vdW-DF-cx predicts that Hf3ZrSe3Te5 (P3m1) has a computed band gap Eg of 0.0 eV. As measured, unstrained Cu2ZnSnS4 (I-4) has a volume of 20.02 Å³/atom (293 K, diffraction). DFT-PBEsol predicts that kesterite Cu2ZnSnS4 (+2.4% biaxial strain in the (110) plane) has a volume per atom of 20 Å³ per atom. PET-OMat-S (machine-learned potential) gives InN (P42/mnm) (-1% biaxial strain in the (001) plane) a strain energy per atom of 1.804 meV/atom and a mean in-plane stress (negative in compression) of -1.690 GPa. rev-vdW-DF2 gives MoOBr2 (C2/m) (+3.6% biaxial strain in the (100) plane, other dimensions held) a DOS within ~0.2 eV of EF of 0.448 states/eV per atom, a strain energy per atom of 42.31 meV/atom and a mean in-plane stress (negative in compression) of 8.019 GPa. DFT-HSE06 gives cubic pyrochlore Ca2Ta2O7 (-0.5% uniaxial strain along [110]) a crystal density of 6.485 g/cm^3, an average nearest-neighbor distance of 2.048 Å, a minimum distance from O to its nearest neighbors of 1.966 Å, a distance from oxygen to the furthest atom in its first coordination sphere of 2.261 Å and a strain averaged over the two transverse directions of 0.114 %. SevenNet-0+D3(BJ) (machine-learned potential) predicts that CBrN (I4mm) has a wavenumber of the lowest-lying optical phonon at the Brillouin zone centre (negative if imaginary) of 90.81 cm^-1. DFT-r2SCAN predicts that Sn7Ga2O6 (C2/m) has a volume per atom of 18 Å³ per atom. AM05 gives HfSi2O6 (C222) (at 5 GPa) a computed band gap Eg of 5.3 eV. MACE-MPA-0 (machine-learned potential) predicts that CrTi2ZrN4 (R3m) has a volume per atom of 10 Å³ per atom. SevenNet-l3i5 (machine-learned potential) gives Sc4VP5 (Immm) a bulk modulus B of 96 GPa. BEEF-vdW predicts that YNi3Al2 (Cmmm) has a DOS within ~0.2 eV of EF of 0.769 states/eV per atom. DFT-r2SCAN predicts that WSi (P4/nmm) has a volume per atom of 14 Å³ per atom. DFT-HSE06 predicts that TiFeNiGa (F-43m) (remark: not the ground state; doubtful) has a magnetic moment per atom of 0.3 Bohr magnetons per atom. DFT (LDA) gives BaMgNi5P2 (P4/mmm) (remark: doubtful: it includes the strain energy of another functional's geometry) a formation enthalpy of -0.6 eV/atom. DFT-r2SCAN predicts that MnFeCo3Ni3 (C2/m) (remark: doubtful) has a bulk modulus B of 184 GPa. PET-OMat-S (machine-learned potential) predicts that Cs2Cu2CrTe4 (C2/m) has a Voigt–Reuss–Hill shear modulus of 13.51 GPa, a Hill-averaged Young's modulus of 34.63 GPa, a Poisson's ratio (Hill) of 0.282, a speed of sound (longitudinal, polycrystalline) of 2.787 km s⁻¹, a speed of sound (shear waves, polycrystal) of 1.535 km s⁻¹ and a ΘD (elastic) of 162.6 K.